DFT results

AgTl4AlSe8 (P-42m), on the lattice of AgIn4AlSe8
functional: CAM-B3LYP
calculated band gap: 3.13 eV

Bi2SSe2 (C2/m)
functional: rVV10
calculated band gap: 0.69 eV

MgGeN2 (R-3m)
functional: r2SCANh
calculated band gap: 3.75 eV
expt.: MgGeN2 (Pna21): band gap = 4.28 eV (film, optical transmittance)

cadmium metavanadate (Amm2)
functional: LDA
calculated band gap: 1.55 eV